Simulation summary

Crystal	Space group	Case	Theory	Remark	Result	measured
Mg<sub>2</sub>CdPAs	P3m1, #156	Al on the Cd site, 1/6 substitution	RPBE	doubtful: it includes the strain energy of another functional's geometry	substitution energy -0.1 eV	-
AlGaSeS	-	two-dimensional crystal	DFT (r2SCAN)	doubtful	ionization potential 6.2 eV	-
WS<sub>2</sub> (tungsten sulfide)	P6<sub>3</sub>/mmc, #194	two-dimensional crystal, number of layers: 4	DFT (LDA)	-	electron affinity 4.3 eV	WS2 (R3m): electron affinity = 3.62 eV (film, 1 layer, inverse photoemission with UPS)
ZrTa<sub>2</sub>C<sub>3</sub> (zirconium tantalum carbide)	P2<sub>1</sub>/m, #11	(100) surface plane, d<sub>slab</sub> = 11.1 Å	r2SCAN+D3(BJ)-ATM	-	work function 3.5 eV	-